First-principles data

| formula | symmetry | case | functional | remark | result | experiment |
|---|---|---|---|---|---|---|
| Na3Hg | Fm-3m | at 1.5 GPa | DFT-PBEsol | - | volume 25 Å³ per atom | - |
| hexagonal nickel monosilicide | #194 | - | SevenNet-l3i5 (machine-learned potential) | - | formation energy -0.4 eV per atom | NiSi (Pnma): formation enthalpy = -89.9 kJ/mol (298 K) |
| monoclinic HfPtS4 | #10 | +2.4% biaxial strain in (100), no Poisson relaxation | PET-OMat-S+D3(BJ) (machine-learned potential) | - | energy relative to the unstrained cell 11.60 meV/atom; mean in-plane stress, positive in tension 3.570 GPa | - |
| orthorhombic perovskite lanthanum scandium oxide | - | uniaxially strained by +1.5% along [100] | DFT-HSE06 | - | computed band gap 5.9 eV | unstrained LaScO3 (Pnma): band gap = 6.0 eV (onset of optical conductivity) |
| monoclinic Zr4W3N7 | #12 | - | DFT-PBEsol | - | mean distance from the W site to its 6 nearest neighbours 2.244 Å | - |
| SnSb | P4/mmm | -0.75% uniaxial strain along [110] | DFT-r2SCAN | doubtful | mean Fermi velocity 12.09 10⁵ m/s | - |
| Ge | I4/mmm | - | DFT-PBE | - | volume 26 Å³ per atom | Ge (Fd-3m): volume = 22.63 Å³/atom (298 K, diffraction) |
| orthorhombic Ni2GaAs | #31 | - | DFT-PBEsol | doubtful | density of states at the Fermi level 0.411 states/eV per atom | - |
| monoclinic VPtSe4 | #12 | under biaxial strain of -0.8% in the (100) plane | RPBE | - | magnetic moment 0.2 μB per atom | - |
| manganese metagermanate ilmenite | - | pressure: 15 GPa | DFT-HSE06 | - | computed smallest direct gap 3.922 eV; largest spin moment on one atom 4.533 μB | MnGeO3 (R-3) at ambient pressure: ordered moment = 4.6 μB (for Mn, 4.2 K, time-of-flight neutron powder diffraction) |
| rhombohedral Cs4BaBr6 | #167 | uniaxially strained by +3.6% along [11-20] | HSE06@PBE | - | computed band gap 5.3 eV | - |
| tetragonal BaCa2Sn3O9 | #123 | - | vdW-DF-cx | doubtful | hole mass (harmonic mean over directions) 1.512 m_e | - |
| orthorhombic CrFePt2Ni4 | #47 | - | DFT (LDA) | - | density of states within about 0.2 eV of the Fermi level 1.182 states/eV per atom; spin polarisation near the Fermi level 1.77 %; largest spin moment on one atom 2.841 μB | - |
| monoclinic Fe2PtNi | #10 | +3% [010] uniaxial strain, lateral dimensions fixed | DFT (LDA) | - | magnetic moment 1.6 μB per atom | - |
| cubic Ni4TiGeO8 | #216 | under biaxial strain of +1.5% in the (111) plane | DFT-PBEsol | - | largest spin moment on one atom 1.521 μB; energy relative to the unstrained cell 3.912 meV/atom; mean in-plane stress, positive in tension 4.259 GPa | - |
| rhombohedral Pb4Ge3Sn | #160 | - | PET-MAD-S 1.6 (machine-learned potential) | - | elastic constant C44 14.16 GPa; Poisson's ratio (Hill average) 0.329; longitudinal speed of sound in a polycrystal 2.995 km/s; transverse speed of sound in a polycrystal 1.513 km/s; elastic Debye temperature 156.3 K | - |
| orthorhombic MgZnSi4O10 | #38 | in the unit cell of MgZnGe4O10 | rigid-ion Morse (force field) | - | bulk modulus 108 GPa | - |
| SrAl2SnO6 | R32 | - | SevenNet-l3i5 (machine-learned potential) | - | formation energy -2.4 eV per atom | - |
| trigonal ScGe2SbTe5 | #156 | - | HSEsol | - | computed smallest direct gap 0.667 eV | - |
| monoclinic Rb6ClBr5 | #12 | under biaxial strain of +0.5% in the (100) plane | DFT-r2SCAN | - | energy relative to the unstrained cell 0.145 meV/atom; mean in-plane stress, positive in tension 0.176 GPa | - |
| Al3GaP4 | P-43m | +1.5% uniaxial strain along [001] | DFT-PBEsol | - | volume 20 Å³ per atom | - |
| CuAu-ordered Ga2SbAs | - | under biaxial strain of +0.8% in the (110) plane | DFT (LDA) | - | energy relative to the unstrained cell 0.939 meV/atom; mean in-plane stress, positive in tension 0.762 GPa | - |
| tetragonal Ga2PSb | #123 | - | WC | - | formation energy 0.1 eV per atom | - |
| NiFe | R-3m | - | DFT-PBEsol | - | density of states within about 0.2 eV of the Fermi level 1.136 states/eV per atom; spin polarisation near the Fermi level -56.11 %; largest spin moment on one atom 2.603 μB | Fe0.5Ni0.5 (alloy, Fm-3m): ordered moment = 2.6 μB (for Fe, neutron diffraction and magnetometry) |
| tetragonal GeGa2Te4 | #119 | in the unit cell of GeSc2Te4 | PET-MAD-S 1.6 (machine-learned potential) | without LO-TO splitting | highest zone-center phonon 180 cm⁻¹ | - |
| wurtzite BeTe | P63mc | -1.5% biaxial strain in the (0001) plane | DFT-PBEsol | - | lattice constant a 3.888 Å; lattice constant c 6.553 Å; density 5.287 g/cm³; mean distance to the nearest neighbour 2.399 Å; shortest distance from Be to its first shell of neighbours 2.399 Å; longest distance from Be to its first shell of neighbours 2.430 Å | unstrained BeTe (zincblende, F-43m): density = 5.09 g/cm³ (calculated (X-ray) density) |
| tetragonal Fe2CoPd | #123 | - | DFT-r2SCAN | - | density of states within about 0.2 eV of the Fermi level 0.801 states/eV per atom; mean Fermi velocity 4.097 10⁵ m/s; spin polarisation near the Fermi level -67.42 %; largest spin moment on one atom 3.016 μB | - |
| trigonal YSc2N3 | #164 | - | DFT-PBE | doubtful | elastic constant C44 134.9 GPa; Poisson's ratio (Hill average) 0.198; longitudinal speed of sound in a polycrystal 8.663 km/s; transverse speed of sound in a polycrystal 5.314 km/s; elastic Debye temperature 750.8 K | - |
| tetragonal PtSi4 | #125 | uniaxially strained by -4.5% along [100] | MACE-MPA-0 (machine-learned potential) | - | energy relative to the unstrained cell 13.36 meV/atom; uniaxial stress, positive in tension -5.716 GPa | - |
| Cs2SrZnBr6 | I4/m | - | PET-OMat-S+D3(BJ) (machine-learned potential) | - | shear modulus (Hill average) 7.56 GPa; Young's modulus (Hill average) 20.47 GPa; elastic constant C11 32.68 GPa; elastic constant C12 14.77 GPa; elastic constant C13 20.81 GPa; elastic constant C33 35.68 GPa | - |
| ZnInAl | P4mm | - | DFT-PBEsol | - | formation energy 0.1 eV per atom | - |
| trigonal W3VS6Se2 | #156 | - | DFT (LDA) | - | density of states within about 0.4 eV of the Fermi level 0.222 states/eV per atom; largest spin moment on one atom 0.006 μB | - |